Simulation summary

As measured, MnNaO2 (P-1) has an ordered moment of 2.92 μB (for Mn, neutron powder diffraction). SCAN predicts that MnNaO2 (space group P-1) has a highest spin moment of any atom of 3.583 Bohr magnetons.
DFT (r2SCAN) predicts that TiWCN (space group R3m) has an E_form of -0.80 eV atom⁻¹.
DFT (PBE) gives TiGeSi (space group Fdd2) (at 1.5 GPa) a near-Fermi-level density of states (DOS, window half-width ≈ 0.2 eV) of 0.370 states/eV per atom.
PET-OMat-S (machine-learned potential) predicts that VAlTe4 (space group I-4) has a G_Hill of 8.32 GPa, an isotropic Young's modulus in the Voigt–Reuss–Hill (VRH) scheme of 20.91 GPa, an elastic stiffness c11 of 22.89 GPa, an elastic stiffness c12 of 7.78 GPa, an elastic stiffness c13 of 10.51 GPa and an elastic stiffness c33 of 26.13 GPa.
DFT (PBE) gives Ru4NbWTi2 (space group Pmmm) an E_form of -0.37 eV atom⁻¹.
DFT (PBEsol) predicts that AlIrRuTi (space group P4mm) (+1.5% uniaxial strain along [001]) has an average Poisson strain of -0.372 %.
In experiments on unstrained TiSrO3 (cubic perovskite, Pm-3m), the highest zone-centre phonon is 544 cm⁻¹ (single crystal, 300 K, infrared ellipsometry). DFT (PBEsol) gives cubic TiSrO3 (+0.75% shear strain between [110] and [001]) (remark: without LO-TO splitting) a maximum zone-center phonon frequency (no LO-TO splitting) of 536 1/cm.
DFT (PBE) gives Al3Ga2InP6 (space group P31m) an elastic stiffness c13 of 35.50 GPa, an elastic stiffness c33 of 161.2 GPa, an elastic stiffness c44 of 36.35 GPa, a Poisson's ratio (Voigt–Reuss–Hill average) of 0.258, a Vickers hardness (empirical model) of 6.670 GPa and a longitudinal sound speed in the polycrystalline material of 6.380 km/s.